Calculated properties

Calculations on Ba4 Bi1 O6 (space group #167) ((10-10) plane strained biaxially by +1.2%) with MACE-MPA-0 (machine-learned potential) yield a strain energy of 2.050 meV per atom and a mean biaxial stress (tension positive) of 1.344 GPa.

Calculations on yttrium oxytelluride (space group #139) ((110) plane strained biaxially by +1%) with DD-PBE0 yield a calculated energy band gap of 1.84 eV.

With r²SCAN, we obtain for Al5 Co1 Rh2 W2 (space group #2) (C2/m configuration) a volume per atom of 13.8 Å3/atom.

Calculations on Co1 Cu5 Ni2 (space group #139) with WC yield a magnetization M of 0.21 μB per atom.

With GGA-PBEsol, we obtain for Ga2 Ge1 Ir4 Si1 Sr4 (space group #107) (under uniaxial strain of +1.2% in the [100] direction) a density of states within about 0.4 eV of the Fermi energy of 0.474 states/eV per atom, a strain energy of 1.479 meV per atom and an applied uniaxial stress (σ > 0 for tension) of 1.785 GPa.

With r²SCAN, we obtain for Ga6 N2 P3 Sb1 (space group #6) a formation enthalpy of -0.26 eV per atom.

Calculations on Nb8 Pd1 (space group #69) with MACE-MPA-0 (machine-learned potential) yield a bulk modulus B0 of 181 GPa.

Calculations on NbMo2O6 (space group P42/mnm) (-1.5% biaxial strain in the (100) plane) with GGA-PBEsol yield a volume per atom of 11.0 Å3/atom.

With AM05, we obtain for La2 Mg1 Mo1 O6 (space group #148) a magnetization M of 0.20 μB per atom.

With r²SCAN, we obtain for Hg1 Pb2 S4 Sn1 (space group #10) (lattice fixed to that of Pb2SnHgSe4) a density of states within about 0.2 eV of the Fermi energy of 0.077 states/eV per atom.

With r²SCAN, we obtain for Cu1 N1 O1 Th1 (space group #129) a photon energy at which the absorption coefficient reaches 10 μm⁻¹ of 2.701 eV, a 589 nm reflectivity of 27.64 %, a real part of the complex refractive index at 589 nm of 3.197, a k (589 nm) of 0.239, a real part of the complex refractive index at 193 nm of 2.188 and a k (193 nm) of 1.982.

With r²SCAN, we obtain for As4 Ga2 Sr3 (space group #15) ((100)-plane biaxial strain: +1.6%, cell clamped out of plane) a harmonic average of the effective mass of holes over crystal directions of 0.264 m_e, a strain energy of 4.559 meV per atom and a mean biaxial stress (tension positive) of 1.728 GPa.

With PET-OMat-S (machine-learned potential), we obtain for Mn1 Ni2 Pt2 Ru1 (space group #10) a Hill-averaged shear modulus GH of 76.74 GPa, a Young's modulus E in the Hill approximation of 199.2 GPa, a highest zone-center phonon frequency of the computed cell of 261.6 cm⁻¹, a VRH Poisson's ratio of 0.298, a longitudinal sound velocity vl (polycrystalline) of 4.399 km s⁻¹ and a polycrystalline transverse sound velocity of 2.361 km s⁻¹.

Calculations on Sb4 Si1 Te7 (space group #164) ((0001) plane strained biaxially by -1.2%) with HSE12s yield a calculated energy band gap of 0.43 eV.

With PET-OMat-S (machine-learned potential), we obtain for Cd2 S2 Te1 Zn1 (space group #156) (under uniaxial strain of -1.5% in the [1-100] direction) a volume per atom of 27.1 Å3/atom.

Calculations on Br5 Cl1 Rb2 Ti1 (space group #107) with r²SCAN yield a volume per atom of 31.9 Å3/atom.

Calculations on MgCrF5 (space group C2/c) (spins up-down-up-down) with r²SCAN yield a largest atomic spin magnetic moment of 2.727 μ_B and a magnetic energy difference ΔE vs. the FM-start calculation of 1.199 meV per Cr atom.

Calculations on Ti2NiZn5 (space group I4/mmm) (-0.5% biaxial strain in the (110) plane) with r²SCAN yield a density of states within about 0.2 eV of the Fermi energy of 0.659 states/eV per atom, a strain energy of 0.262 meV per atom and a mean biaxial stress (tension positive) of -0.610 GPa.

With r2SCAN+rVV10, we obtain for Cs1 F5 Pb2 (space group #139) a bulk modulus B0 of 39 GPa.

Calculations on Ta4 V1 W5 (space group #123) with r²SCAN yield a formation enthalpy of -0.08 eV per atom.

With GGA-PBEsol, we obtain for MnCoB2 (space group Pmc21) (at 6 GPa) a bulk modulus B0 of 326 GPa.

With HSE, we obtain for C4 Ge2 Hf3 Pb3 (space group #25) a density of states within about 0.4 eV of the Fermi energy of 0.285 states/eV per atom.

With PET-OMat-S (machine-learned potential), we obtain for Mg6 W1 (space group #225) a longitudinal sound velocity vl (polycrystalline) of 5.156 km s⁻¹, a polycrystalline transverse sound velocity of 3.037 km s⁻¹ and a θD from elastic constants of 358.7 K.

Calculations on Ge2SnS2Te (space group P3m1) with PET-MAD-S 1.6 (machine-learned potential) yield a formation enthalpy of -0.19 eV per atom.

Calculations on Cu3 Ga5 Ru1 (space group #119) with GGA-PBEsol yield a volume per atom of 15.4 Å3/atom.

With LDA, we obtain for cubic perovskite CaVO3 a density of states within about 0.2 eV of the Fermi energy of 0.306 states/eV per atom and a spin polarization ratio near the Fermi energy of 5.53 %.

Calculations on Ag2 Al1 Au1 (space group #123) with SOGGA yield an elastic constant C13 of 124.6 GPa, an elastic constant C33 of 145.7 GPa, an elastic constant C44 of 52.49 GPa, a VRH Poisson's ratio of 0.382, a longitudinal sound velocity vl (polycrystalline) of 3.988 km s⁻¹ and a polycrystalline transverse sound velocity of 1.745 km s⁻¹.

Calculations on Al4CO4 (space group Cmc21) with GGA-PBEsol yield a volume per atom of 12.6 Å3/atom. Measurements on Al4CO4 (Cmc21) find a volume of 12.46 Å³/atom (diffraction).

Calculations on C4H4FN3O (space group #14) (at 2 GPa) with HSE06+D3 yield a maximum distance from C to its first-shell neighbors of 1.415 Å and a ΔV/V of -9.120 %.

Calculations on C10H8N2 (space group P21/c) with HSE06+D3 yield a unit-cell edge length a of 3.974 Å, a unit-cell edge length b of 9.212 Å, a cell parameter along the c axis of 11.50 Å, a theoretical density of 1.232 g cm⁻³, an avg. NN distance rNN of 1.163 Å and an angle β between the conventional lattice vectors a and c of 89.73 degrees. Measurements on C10H8N2 (P21/c) find a = 3.975, b = 9.263, c = 11.591 Å (100 K, diffraction, on the paper's own axes).

Calculations on Cs1 F6 Fe1 (space group #166) with r²SCAN yield a magnetization M of 0.38 μB per atom.

With PBEsol+DMFT, we obtain for Co9 Cu1 Ti1 W1 (space group #160) (under uniaxial strain of -0.75% in the [1-100] direction) a calculated energy band gap of 0.00 eV.